Calculated properties

compound & space group & case & method & remark & volume [Å³ per atom] & measured \\
\hline
Hg$_2$Mg$_5$S$_4$Se$_3$ & R3m & (11$\bar{2}$0)-plane biaxial strain: +4.5% & HSE & - & 26.4 & - \\
1T-vanadium(IV) sulfide & - & at p = 4.5 GPa & r2SCAN+D3(BJ) & - & 15.6 & - \\
AuZn2Ga & P4/mmm & - & PET-OMAD-S (machine-learned potential) & - & 15.5 & - \\
NdSb2O4Cl & P4/mmm & - & GGA-PBEsol & - & 15.7 & - \\
FeMn2TiO6 & R3 & - & r²SCAN & - & 10.3 & - \\
Ca$_4$RhGa$_3$ & Pmm2 & - & PET-MAD-S 1.6 (machine-learned potential) & - & 25.5 & - \\
MgZn$_7$S$_5$Se$_3$ & P3m1 & - & r²SCAN & - & 21.1 & - \\
Ca$_2$RhO$_4$ & I4/mmm & - & GGA-PBEsol & doubtful: two programs disagree under PBEsol & 12.3 & - \\
magnesium germanium diarsenide & I$\bar{4}$2d & at p = 0.5 GPa & GGA-PBEsol & - & 24.4 & - \\
AgPd2Zn & P4/mmm & started as Cmmm & optB88-vdW & - & 15.7 & - \\
calcium zirconium trioxide & Cmcm & - & MACE-MPA-0+D3(BJ) (machine-learned potential) & - & 13.3 & CaZrO3 (Pm-3m): volume = 12.99 Å³/atom (diffraction) \\
Mo$_2$PtCo$_5$ & Amm2 & - & MACE-MPA-0 (machine-learned potential) & - & 12.3 & - \\
hexagonal boron nitride & - & -2.4% uniaxial deformation along [1$\bar{1}$00] & rev-vdW-DF2 & - & 8.7 & unstrained BN (P63/mmc): volume = 9.04 Å³/atom (diffraction) \\
Hf8NiGe3 & P422 & - & MACE-MPA-0 (machine-learned potential) & - & 19.1 & - \\
FeSi2 & Fm-3m & +1% biaxial strain in the (111) plane & MS-B86bl & - & 12.9 & unstrained FeSi2 (P4/mmm): volume = 12.47 Å³/atom (diffraction) \\
MoMnAs & P4/nmm & - & PET-OMat-S (machine-learned potential) & - & 15.8 & - \\
Ru$_2$NiAl$_4$ & R$\bar{3}$m & - & HSE & - & 13.9 & - \\
C$_{16}$H$_{14}$IN$_3$S$_2$ & P1 & - & r2SCAN+D3(BJ)-ATM & - & 11.3 & - \\
CrB-type niobium monoboride & - & -1% uniaxial deformation along [100] & PET-OMAD-S (machine-learned potential) & - & 11.2 & unstrained NbB (Cmcm): volume = 11.39 Å³/atom (diffraction) \\
Cu2ZnGeTe4 & Ama2 & - & r²SCAN & - & 27.2 & - \\
MoCr$_3$B$_4$ & Pm & - & PET-OMat-S (machine-learned potential) & - & 8.9 & - \\
Pd$_8$Ag & I4/mmm & (001)-plane biaxial strain: +1.2% & SevenNet-l3i5 (machine-learned potential) & - & 15.8 & - \\
Ag$_5$FCl$_4$ & I4/mmm & - & GGA-PBEsol & - & 20.4 & - \\
Fe$_2$NiSn & P4/mmm & - & MACE-MPA-0 (machine-learned potential) & - & 13.8 & - \\